ZrVSe4 (Pc), -3.6% biaxial strain in the (001) plane by r2SCAN → net magnetic moment 0.18 μB per atom
ThCr2Si2-type LaCo2P2 (I4/mmm), spins ferromagnetic by r2SCAN → net magnetic moment 0.22 μB per atom [experiment: LaCo2P2 (I4/mmm): net moment = 0.184 μB/atom (at 2 K, from Arrott plots of the magnetisation, on a single crystal)]
Ni3Ir (#25) by r2SCAN → net magnetic moment 0.66 μB per atom
V2TaMoO8 (#65), -2.25% uniaxial strain along [100] by PBE → net magnetic moment 0.41 μB per atom
Fe2CoNi (P4mm) by PBEsol → net magnetic moment 1.79 μB per atom
4H-BaMnO3 (P63/mmc), +1.5% biaxial strain in the (11-20) plane by PBEsol (remark: not the ground state) → net magnetic moment 0.60 μB per atom
B20 MnSi (P213), -0.75% biaxial strain in the (001) plane by PBEsol → net magnetic moment 0.44 μB per atom [experiment: unstrained MnSi (B20, P213): saturation moment per atom = 0.2 μB (spontaneous moment per Mn; helimagnetic in zero field)]
MoTiTe4 (#123), +0.75% biaxial strain in the (001) plane by HSE06 → net magnetic moment 0.53 μB per atom
CdCoC2S6 (R-3) by optB88-vdW → net magnetic moment 0.09 μB per atom
VNbAs2Cl2 (#10) by HSE06 → net magnetic moment 0.00 μB per atom
NaFeO2 (#12), -2% biaxial strain in the (001) plane by AM05 → net magnetic moment 0.00 μB per atom [experiment: unstrained NaFeO2 (R-3m): saturation moment per atom = 1.25 μB (in a saturating field, pulsed-field magnetization to 25 T)]
Ba2Co2CrF12 (P-1) by r2SCAN → net magnetic moment 0.23 μB per atom
MgNiO2 (Fd-3m), on the lattice of FeNiO2 by PBE → net magnetic moment 0.50 μB per atom
W3Mn20C6 (Fm-3m) by PBE → net magnetic moment 0.53 μB per atom
Co6PtNi (#187), +1% uniaxial strain along [11-20] by PBEsol → net magnetic moment 1.36 μB per atom
ilmenite-type MnSnO3 (#148), at 6 GPa by PBEsol+U → net magnetic moment 0.00 μB per atom
bcc Fe, +3% biaxial strain in the (001) plane, other dimensions held by PBE → net magnetic moment 2.27 μB per atom [experiment: unstrained Fe (bcc, Im-3m): saturation moment per atom = 2.2 μB (0 K)]
FeCo2Pd (#99) by PBEsol → net magnetic moment 1.64 μB per atom
ZrCr3N4 (#65), at 6 GPa by PBE → net magnetic moment 1.00 μB per atom
Ag2CoAl (#225) by PBEsol → net magnetic moment 0.34 μB per atom
Gd3ZnC (#221) by PBE → net magnetic moment 4.49 μB per atom
TiNbO4 (#4) by PBE → net magnetic moment 0.17 μB per atom
Fe4Co3Pd (#65) by PBE → net magnetic moment 2.13 μB per atom
cubic perovskite LaMnO3 by PBEsol → net magnetic moment 0.73 μB per atom